Calculated properties

compound, space group, system, theory, cell volume per atom [Å^3/atom], measured
intermetallic TaW₆Ru, "P4/mmm, tetragonal", -, rSCAN, 16, -
ordered Mg₀.₅Zn₀.₅S₀.₅Se₀.₅, "R3m, rhombohedral", -, PBEsol, 22, -
zirconium niobium carbide Zr₄NbC₅, "I4/m, tetragonal", -, HSE06, 12, -
titanium indium germanide Ti₂InGe, "P4/mmm, tetragonal", -, TPSS, 17, -
intermetallic NbRh, "P4/mmm, tetragonal", -, PBEsol, 15, volume = 15.38 Å³/atom (diffraction)
Fe4ZnGaN2, P-6m2, -, r2SCAN, 11, -
intermetallic ScZr₂In₃, "Cmmm, orthorhombic", -1.2% biaxial strain in the (010) plane, r2SCAN, 22, -
ordered NaCdGe₀.₅Sn₀.₅, "P-6m2, hexagonal", -, SevenNet-l3i5 (machine-learned potential), 24, -